DFT results

- MgTiO3 in Pm-3m: PBE+U calculated smallest direct gap 2.262 eV; vs lab value: MgTiO3 (geikielite, R-3): band gap = 3.7 eV
- tin nitride (Sn$_{3}$N$_{4}$) in P31c: HSE06@PBE calculated smallest direct gap 1.458 eV; vs lab value: Sn3N4 (γ, spinel, Fd-3m): band gap = 1.6 eV (direct, approximate)
- Al3 Ga1 Sb4 in R3m, +1.5% biaxial strain in the (0001) plane, other dimensions held: DFT (PBE) calculated smallest direct gap 0.229 eV
- S2 Se1 Sn4 Te1 in Pmm2, on the lattice of Pb4S2SeTe: DFT (PBE) (remark: doubtful: the gap is so narrow that the bands may be crossed or inverted) calculated smallest direct gap 0.385 eV
- lanthanum gallate (LaGaO$_{3}$) in P6$_{3}$/mmc: DFT (PBE) calculated smallest direct gap 2.551 eV; vs lab value: LaGaO3 (orthorhombic perovskite, Pnma): band gap = 4.4 eV
- K2 Nb1 O6 Sb1 in P4/mmm: DFT (PBEsol) calculated smallest direct gap 1.343 eV
- O6 Te1 W1 in R-3, +3% biaxial strain in the (0001) plane, other dimensions held: HSE06@PBE calculated smallest direct gap 2.926 eV
- Y6GaAlN8 in C2/m: DFT (PBEsol) calculated smallest direct gap 0.748 eV
- Ag2BiAsSnS6 in P312: r2SCAN meta-GGA (remark: doubtful: the gap is so narrow that the bands may be crossed or inverted) calculated smallest direct gap 0.852 eV
- As1 Au1 K2 in Cmcm, -2% biaxial strain in the (001) plane: DFT (PBEsol) calculated smallest direct gap 0.879 eV
- antifluorite beryllium carbide, -1.5% uniaxial strain along [110]: DFT (PBE) calculated smallest direct gap 3.897 eV
- sodium niobate (NaNbO$_{3}$) in R3m, +0.75% biaxial strain in the (0001) plane: r2SCAN meta-GGA calculated smallest direct gap 3.908 eV; vs lab value: unstrained NaNbO3 (Pbcm): smallest direct gap = 4.45 eV (295 K, spectroscopic ellipsometry)